First-principles data

At the evGW0@PBEsol level, In substituting for Ga (site 2 of 2) in Ga3Al2As5 in Cm (1 in 9) shows a calculated widest gap near the Fermi level of 1.635 eV and a calculated gap between filled and empty levels of 1.635 eV. Experiment gives Al0.40Ga0.60As (alloy, F-43m) a band gap of 1.92 eV (film, 296 K, band-edge photoluminescence peak energy, composition by AES).

At the PBEsol+D3 level, wurtzite-derived MgGeN2 shows a calculated widest gap near the Fermi level of 2.848 eV and a calculated gap between filled and empty levels of 2.848 eV. Experimentally, MgGeN2 (Pna21) has a band gap of 4.28 eV (film, optical transmittance).

According to HLE16, the point defect Pb_Al in sodalite-type Ca4Al6O13 (1 of 12 replaced) (remark: doubtful) has a calculated widest gap near the Fermi level of 3.688 eV.

According to GW (G0W0 from HSE06), the point defect Pt_Li in NaLi2AsO4 in Pmn21 (x_Pt = 12.5%) has a calculated widest gap near the Fermi level of 3.914 eV and a calculated gap between filled and empty levels of 3.914 eV.